Q: What does r2SCAN give for Sc6O (space group P-31m) (-4.5% uniaxial strain along [0001], other dimensions held) (remark: without LO-TO splitting)?
A: The highest-frequency Γ mode without LO–TO splitting is 388 cm⁻¹.

Task: estimate the PET-MAD-S 1.6 (machine-learned potential) result for GeSi6C (space group P3m1) (+1.5% biaxial strain in the (0001) plane).
Answer: energy difference ΔE with respect to the unstrained lattice 5.219 meV atom⁻¹ and average in-plane stress (σ_xx + σ_yy)/2 (tensile > 0) 3.049 GPa

Q: What does EAM (force field) give for WMo4Ta (space group Amm2)?
A: The speed of sound (shear waves, polycrystal) is 3.006 km s⁻¹ and the Debye temperature derived from elastic moduli is 396.8 K.

Task: estimate the optB88-vdW result for TiLi2Se3 (space group Imm2).
Answer: cell volume per atom 24.6 Å^3/atom

Task: estimate the PBEsol result for B2NP (space group Pmn21).
Answer: formation enthalpy -0.40 eV/atom

Q: What does PBEsol give for Sn2Zn2As3Sb (space group C2) (-1.6% biaxial strain in the (001) plane) (remark: without LO-TO splitting)?
A: The highest-frequency Γ mode without LO–TO splitting is 240 cm⁻¹.

Task: estimate the LAK result for BiTl2YSe2S2 (space group P2/m).
Answer: energy relative to the composition-weighted average of YTl2BiS4 and YTl2BiSe4 in their P2/m forms 3.587 meV atom⁻¹

Task: estimate the BLYP result for ZrSc (space group Pmma) (1 + 1 superlattice).
Answer: cell volume per atom 24.3 Å^3/atom

Task: estimate the r2SCAN+D3(BJ) result for TaWV2S8 (space group Pmm2).
Answer: cell volume per atom 18.1 Å^3/atom

Task: estimate the r2SCAN result for KCaScF6 (space group P-6).
Answer: Debye temperature derived from elastic moduli 486.2 K

Q: What does r2SCAN give for titanium orthosilicate (space group I41/a) (on the lattice of ZrSiO4) (remark: without LO-TO splitting)?
A: The highest-frequency Γ mode without LO–TO splitting is 783 cm⁻¹.

Task: estimate the HSE06 result for Cd3MgSeSTe2 (space group Pm).
Answer: calculated bandgap 1.61 eV

Q: What does PBEsol give for Cs2LiAlCl6 (space group Fm-3m)?
A: The Poisson's ratio (Voigt–Reuss–Hill average) is 0.281, the longitudinal sound velocity v_l (polycrystalline) is 3.504 km s⁻¹, the speed of sound (shear waves, polycrystal) is 1.933 km s⁻¹ and the Debye temperature derived from elastic moduli is 219.9 K.

Q: What does r2SCAN+D3(BJ)-ATM give for InAl4P3Se3 (space group Pmm2)?
A: The electron effective mass m* is 0.37 m_e.

Q: What does r2SCAN give for InNiY (space group P-62m) (remark: without LO-TO splitting)?
A: The highest-frequency Γ mode without LO–TO splitting is 197 cm⁻¹.

In experiments on ZnSe (F-43m), the static permittivity is 8.66.
Q: What does PBEsol+D3(BJ) give for 2H-zinc(II) selenide?
A: The static dielectric constant κ is 9.6.

Task: estimate the r2SCAN+SOC result for eta-Sn4Au (space group Ccce) (+1.6% uniaxial strain along [100], other dimensions held) (remark: doubtful).
Answer: energy difference ΔE with respect to the unstrained lattice 1.914 meV atom⁻¹

Task: estimate the LDA result for VWSe2Te2 (space group P-6m2).
Answer: net magnetic moment μ 0.00 μ_B/atom

In the lab, BaFCl (P4/nmm) shows a volume of 23.25 Å³/atom (diffraction).
Q: What does vdW-DF-cx give for matlockite-type BaFCl?
A: The cell volume per atom is 22.6 Å^3/atom.

Q: What does r2SCANh give for CdScRbF6 (space group P312)?
A: The calculated bandgap is 7.02 eV.

In experiments on MnCo2Sn (Fm-3m), the volume is 13.57 Å³/atom (diffraction).
Q: What does r2SCAN give for MnCo2Sn (space group Fm-3m)?
A: The cell volume per atom is 13.2 Å^3/atom.

Q: What does r2SCAN give for Ta2GeSi3 (space group Cm) (on the lattice of W2GeSi3)?
A: The mean nearest-neighbor separation is 2.613 angstrom and the mean bond length between the Ta site and its 10 nearest neighbours is 2.642 angstrom.

Task: estimate the LDA result for CuCN2 (space group P21/c).
Answer: D(E) averaged from about 0.4 eV below to about 0.4 eV above E_F 0.438 states/eV per atom

Q: What does PBEsol give for Pb2CGe (space group Fmm2)?
A: The lowest optical-branch frequency at the BZ center (negative for an imaginary mode) is 39.83 cm⁻¹.

Task: estimate the PET-OMAD-S+D3(BJ) (machine-learned potential) result for GaBP2 (space group R3m) (+1% biaxial strain in the (0001) plane).
Answer: average lattice thermal conductivity at 300 K 51.90 W m⁻¹ K⁻¹, 300 K lattice thermal conductivity (LTC) transverse to the c axis 53.13 W m⁻¹ K⁻¹, c-axis κ_lat at 300 K 49.46 W m⁻¹ K⁻¹ and directionally averaged lattice thermal conductivity at 300 K without isotope scattering 55.64 W m⁻¹ K⁻¹

Task: estimate the PBEsol result for Ag2Y3 (space group Cmmm).
Answer: lowest optical-branch frequency at the BZ center (negative for an imaginary mode) 73.33 cm⁻¹

Q: What does LDA give for Zn3CdBe2Te6 (space group P3m1) (+4.5% shear strain between [1-100] and [11-20])?
A: The calculated bandgap is 1.22 eV.

Task: estimate the HSE06 result for Ru2LaGeP (space group I4mm).
Answer: formation enthalpy -1.08 eV/atom

Task: estimate the PBEsol result for Zn3MgS2Te2 (space group Amm2).
Answer: bulk modulus 55 GPa

Q: What does r2SCAN give for Mg2SrAs2 (space group P-3m1)?
A: The cell parameter a is 4.411 angstrom, the c lattice constant is 7.419 angstrom, the ρ_calc is 3.800 g cm⁻³, the mean nearest-neighbor separation is 2.779 angstrom and the average distance from As to its 4 nearest neighbors is 2.680 angstrom.

Q: What does HSE06 give for Cd4SSe3 (space group Pm) (-0.8% biaxial strain in the (001) plane)?
A: The calculated bandgap is 1.62 eV.

Task: estimate the HSE06 result for Mo4SnPN2 (space group P-6m2).
Answer: formation enthalpy -0.14 eV/atom